When ScAl5N6 (space group C2/m) (-2% uniaxial strain along [010]) is calculated with DFT-HSE06, the calculated lowest direct band-gap energy E_dir is 4.797 eV.

When rhombohedral Bi2Se3 (pressure: 1.5 GPa) is calculated with DFT-HSE06, the calculated lowest direct band-gap energy E_dir is 0.438 eV. Experimentally, Bi2Se3 (rhombohedral alpha, R-3m) at ambient pressure has a band gap of 0.35 eV.